L10 AuAg [P4/mmm], (101) surface, 12.0 Å film by DFT-PBE -> nearest-neighbor distance averaged over all atoms 2.907 Å, geometric slab thickness excluding atomic radii 9.611 Å, minimum nearest-neighbour distance 2.894 Å
theta-Al₂Cu, neutral Cu vacancy (V_Cu), 24-site supercell, μ_Al at the Al-rich limit by DFT (LDA) (remark: doubtful: it includes the strain energy of another functional's geometry) -> E_f 0.66 eV
Ba₂CuO₃(001) surface [No. 71], 6.5 Å thick layer by DFT-PBEsol -> work function 1.69 eV
ThCu₂Si₂(100) surface [No. 139], 8.2 Å thick layer by WC -> computed energy gap 0.00 eV
InBPAs [No. 156] by DFT-PBEsol -> frequency of the lowest Γ-point optical mode (negative values denote imaginary frequencies) 62.65 cm-1
Sn₃PbSe₄ [No. 221] by DFT-PBEsol -> average volume per atom 26.8 Å³/atom
Zr₂Sn₂S₃Se₅ [No. 1], substitutional As impurity at the Se site (As_Se) (site 4 of 5), 1/10 substitution by vdW-DF -> computed HOMO-LUMO gap 0.000 eV
AlB₃N₄, sheet by rSCAN (remark: doubtful: it includes the strain energy of another functional's geometry) -> E_form -1.02 eV/atom
MgGeP₂(010) surface [No. 33], 8.2 Å thick layer by PBE+D3(BJ) (remark: doubtful: it includes the strain energy of another functional's geometry) -> surface energy σ 0.85 J m-2
tetrataenite (NiFe) by revPBE -> DOS within ~0.2 eV of EF 0.624 states/eV per atom, average vF 4.769 10⁵ m/s, near-EF spin polarization -45.27 %, largest local spin magnetic moment μ_spin 2.669 μ_B; vs experiment: NiFe (alloy, Fm-3m): ordered moment 2.6 μB (for Fe, neutron diffuse scattering)
In₄Al₂PSb₅ [No. 156] by DFT-PBEsol -> cell length a 4.430 Å, unit-cell edge length c 21.99 Å
α-SnSe [Pnma], sheet, 2 layers by rev-vdW-DF2 -> computed energy gap 0.79 eV; vs experiment: SnSe (alpha phase, Pnma): band gap 1.4 eV (few layers, film, 6 layers, 4.2 K, scanning tunneling spectroscopy)
MnP-type NiSi(001) surface [No. 62], 14.0 Å thick layer by DFT-r2SCAN -> work function 4.57 eV; vs experiment: NiSi (Pnma): work function 4.84 eV
HfNbTi₂O₈ [No. 35], substitutional N impurity at the O site (N_O) (site 2 of 4), 1/16 substitution by DFT-PBE -> DOS within ~0.4 eV of EF 0.217 states/eV per atom, near-EF spin polarization 10.05 %, net spin magnetisation per cell 0.254 μ_B, largest local spin magnetic moment μ_spin 0.071 μ_B
PdCdO3 [Cc] by SevenNet-l3i5+D3(BJ) (machine-learned potential) -> frequency of the lowest Γ-point optical mode (negative values denote imaginary frequencies) 55.03 cm-1
wurtzite SiGe(11-20) surface [No. 186], H-capped slab of thickness 5.9 Å by DFT (LDA) -> ionization energy 5.19 eV